| Compound | Space group | Case | expt. | Functional | Remark | Atomic volume [Å^3/atom] |
|---|---|---|---|---|---|---|
| AgSn2Se3 | C2/m, monoclinic | Immm ordering | - | PBEsol | - | 23.6 |
| InCuSSe | C2/m | - | - | PBEsol | - | 21.3 |
| TiPt7 | I4/mmm | - | - | PBEsol | - | 14.9 |
| Sr3As2O8 | R-3m, rhombohedral | - | - | SevenNet-0 (machine-learned potential) | - | 14.5 |
| Mo10B4AsP | I422, tetragonal | under uniaxial strain of +1% in the [100] direction | - | PBEsol | - | 12.4 |
| PbB2SnO6 | R-3 | - | - | HSE06 | - | 12.2 |
| NpCo2 | R-3m, rhombohedral | - | NpCo2 (Fd-3m): volume 14.56 Å³/atom (diffraction) | PET-OMat-S (machine-learned potential) | doubtful | 13.7 |
| Sb2InSn | P4/mmm, tetragonal | -2% isotropic strain within the (001) plane | - | r²SCAN-L | - | 27.7 |
| HfZr5GaSb2 | Amm2, orthorhombic | - | - | r²SCAN | - | 21.9 |
| Zn2LaAuTe4 | P2/m | at 2 GPa | - | PET-OMat-S (machine-learned potential) | - | 26.9 |
| Zn3Hg5Se4Te4 | Cm | P1 order with 50% unlike pairs | - | PET-MAD-S 1.6 (machine-learned potential) | - | 29.8 |
| AgCa2GaTe4 | I-42m, tetragonal | - | - | r²SCAN | - | 37.4 |
| BaS | Pm-3m, cubic | at a pressure of 3 GPa | BaS (Fm-3m) at ambient pressure: volume 32.58 Å³/atom (diffraction) | PBEsol+D3(BJ) | - | 24.8 |
| fergusonite LuNbO4 | C2/c | - | - | MACE-MPA-0+D3(BJ) (machine-learned potential) | - | 11.9 |
| NaCN | Cc, monoclinic | at a pressure of 0.5 GPa | - | optPBE-vdW | - | 16.3 |
| CuGaSb | I4mm, tetragonal | - | - | r²SCAN+D3(BJ) | - | 18.6 |